Calculated properties

* Ba₃TlN (C2/m, #12), (110) surface plane: r²SCAN workfunction 2.54 eV
* Ag₈Cd₃Ge₄TaTe₁₂Se₄ (Cm, #8): r2SCAN+rVV10 density ρ 6.01 g/cm^3, E_hull (compound itself excluded from the hull) 102 meV/atom, cohesive energy (E_coh) 3.10 eV atom⁻¹, Fermi-level density of states 0.10 per eV per atom
* Mg4VO5 (C2/m): r2SCAN+U computed smallest valence-to-conduction band separation at the same k-point 2.73 eV
* MgAuZn2 (I4/mmm): GGA-PBEsol bulk modulus B 97 GPa
* CuFeIrS₄ (Imma, #74): r²SCAN largest site-resolved magnetic moment 1.98 μ_B, volume magnetization μ0M 0.00 T, magnitude of the spin polarisation of the Fermi-level density of states 0.00 %, energetic preference for ferromagnetism over the lowest-lying alternative ordering -5 meV per magnetic atom
* tricalcium silicate (Ca₃SiO₅) (I4/mcm, #140): r²SCAN modulus of rigidity 67 GPa, Young's modulus 166 GPa [lab value: Ca3SiO5 (phase not stated): Young's modulus = 135 GPa]
* SrTe3O8 (P42/m): DD-r2SCANH with spin-orbit coupling computed band-gap energy 4.42 eV
* ordered Sn₀.₅Ge₀.₅Te (Pm, #6), (110) surface plane: r²SCAN surface energy per unit area 0.18 J m⁻²
* RbGaTe₂ (I4/mcm, #140): HSE06 computed band-gap energy 1.66 eV
* Sr₂ZrSn(BO₃)₄ (R3̄, #148), (011̄8) surface plane: r²SCAN surface energy per unit area 0.85 J m⁻²
* Sm₅TlGa₂ (I4/mcm, #140), (001) surface plane: r²SCAN workfunction 3.47 eV
* Zr₂Ru₅SiB₂ (P4/mbm, #127): r²SCAN E_form -0.77 eV atom⁻¹
* NaAs (P2₁2₁2₁, #19): HSE06 computed band-gap energy 1.13 eV
* Sc₁₆Cu₃₂Ga₁₅As (Im3̄m, #229): GGA-PBEsol modulus of rigidity 40 GPa, Young's modulus 107 GPa
* praseodymium stannate pyrochlore: G0W0 with the Bethe-Salpeter equation (from r2SCAN) (remark: 4f levels left out) computed G0W0+BSE optical gap 4.67 eV, lowest direct exciton energy (G0W0+BSE) 4.67 eV, computed binding energy of the exciton associated with the optical gap 0.25 eV
* boron monosulfide (BS) (P6₃/mmc, #194): optB86b-vdW density ρ 2.60 g/cm^3, E_hull (compound itself excluded from the hull) 9 meV/atom
* RbTbO₂ (R3̄m, #166): r²SCAN density ρ 6.63 g/cm^3, E_hull (compound itself excluded from the hull) -111 meV/atom
* TlCuHfSe₃ (Cmcm, #63): HSE06 computed smallest valence-to-conduction band separation at the same k-point 1.28 eV, computed SOC-corrected band gap 1.19 eV
* tetragonal SiS2 (I-42d), (110) surface: r2SCAN+rVV10 surface energy per unit area 0.80 J m⁻²
* Ni7Al16SnO32 (Cm): r2SCAN+U net magnetic moment μ 0.04 μB/atom
* Sr2NiWO6 (I4/m), ion: Li, by: interstitial, directions: 1: r2SCAN+U (on a learned potential's structures, which DFT didn't relax again where its forces were small, with any size correction from that potential's own relaxations) interstitial Li migration barrier along the lowest-energy path 0.279 eV
* ZrSbH (P6̄m2, #187): r²SCAN E_form -0.75 eV atom⁻¹
* Sr2PbO4 (Pbam), (111) surface: r²SCAN surface energy per unit area 0.81 J m⁻²
* SmRhIn (P6̄2m, #189): r²SCAN mean atomic volume 21.8 Å³ per atom [lab value: volume = 21.57 Å³/atom (diffraction)]
* Fe₃Co₇ (C2/m, #12), (510) surface plane: r²SCAN surface energy per unit area 2.52 J m⁻²
* MoSi2-type OsAl₂: r2SCAN-L computed band-gap energy 0.38 eV
* Cu₁₆Cd₇BeSi₈S₃₂ (Cm, #8): HSE06 net magnetic moment μ 0.00 μB/atom
* CoAl₇Ru₈O₃₂ (P1̄, #2): r²SCAN modulus of rigidity 113 GPa, Young's modulus 292 GPa
* CdSiN₂ (Pna2₁, #33): QSGW computed band-gap energy 3.79 eV
* Ca3In2Ge3 (Pnma), (114) surface: r²SCAN surface energy per unit area 0.82 J m⁻²
* divanadium carbide (V₂C) (P3̄m1, #164), (011̄2) surface plane: r²SCAN workfunction 3.99 eV
* Hf3Cu4Ge2 (P-62m), (11-20) surface: r²SCAN surface energy per unit area 2.02 J m⁻²